At the r2SCAN+D3(BJ) level, cinnabar-type mercuric selenide (0.5 GPa) shows a CBM effective mass of 0.60 m_e. Measurements on HgSe (F-43m) at ambient pressure find an electron mass of 0.03 m_e (density-of-states).
At the revTPSS level, C15 TaCo2 (space group Fd-3m) shows an average volume per atom of 12.2 Å³ per atom. Measurements on it find a volume of 12.59 Å³/atom (diffraction).
At the OFR2 level, CoAgCuAl (space group Pmmm, #47) shows an average volume per atom of 12.8 Å³ per atom.
At the DFT-HSE06 level, Mn₆GaGe (space group P6̄m2, #187) shows a theoretical VBM–CBM gap of 0.00 eV.
According to SOGGA, Ni₅AgIn₉ (space group P31m, #157) (remark: doubtful: it includes the strain energy of another functional's geometry) has a formation enthalpy of -0.17 eV atom⁻¹.
According to DFT-HSE06, BaTiRuO₆ (space group P3̄1m, #162) has a theoretical VBM–CBM gap of 0.00 eV.
At the DFT-HSE06 level, CrV₃P₄ (space group Pm, #6) ((001) in-plane biaxial strain of -1%) shows a theoretical VBM–CBM gap of 0.00 eV.
According to MACE-MPA-0 (machine-learned potential), C15 PuNi₂ (space group Fd3̄m, #227) has an average volume per atom of 15.1 Å³ per atom. As measured, it has a volume of 15.29 Å³/atom (diffraction).
According to PET-OMAD-S (machine-learned potential), RbHgBr₃ (space group Pm3̄m, #221) has a G_VRH of 9.05 GPa, a modulus of elasticity (Hill average) of 24.45 GPa, a single-crystal elastic constant C11 of 44.61 GPa, a single-crystal elastic constant C12 of 18.73 GPa, a single-crystal elastic constant C44 of 7.09 GPa and a Poisson's ratio (Voigt–Reuss–Hill average) of 0.351.
At the DFT-HSE06 level, GaAlB2P4 (space group P3m1) shows a theoretical VBM–CBM gap of 1.04 eV.
According to DFT (LDA), CH₄N₂Se (space group Pmc2₁, #26) (3 GPa) has a theoretical VBM–CBM gap of 2.52 eV.
At the PET-MAD-S 1.6 (machine-learned potential) level, CuIn₃As₂S₂ (space group P4̄m2, #115) shows a lowest optical phonon frequency at Γ (imaginary shown as negative) of 50.34 cm^-1.